Calculated properties

When tetragonal BeZnS2 (P-4m2, tetragonal) is calculated with PBEsol, the bulk modulus is 88 GPa.
We ran PBEsol on cubic HgPb3F8 (Pm-3m, cubic) and found that its bulk modulus is 83 GPa.
We ran PW91 on AlB2N3 (I-4m2) and found that its volume is 7.4 Å³ per atom.
We ran PBEsol on hexagonal nickel monoantimonide (P = 15 GPa) and found that its change in volume is -8.863 %.
We ran SevenNet-0 (machine-learned potential) on RuIr (P-3m1) and found that its volume is 14.2 Å³ per atom.
We ran PBEsol on tetragonal MoCoRhCu (I-4m2, tetragonal) and found that its lowest optical phonon at the zone centre (negative if imaginary) is 154.7 cm⁻¹, its resistivity from phonons at 300 K (in the basal plane) is 21.24 μΩ cm, its resistivity from phonons at 300 K (along c) is 55.34 μΩ cm, its electron-phonon coupling constant λ is 0.468 and its electrons' mean free path at 300 K is 3.957 nm.
We ran HSE03 on zinc-blende gallium monoarsenide (F-43m, cubic) (+1.2% isotropic strain within the (001) plane) and found that its theoretical smallest direct gap is 1.041 eV. In experiments on unstrained GaAs (zincblende, F-43m), the band gap is 1.42 eV (300 K, spectroscopic ellipsometry).
We ran WC on layered perovskite distrontium titanate (-2% isotropic strain within the (001) plane) (remark: doubtful) and found that its electron effective mass is 0.55 electron masses.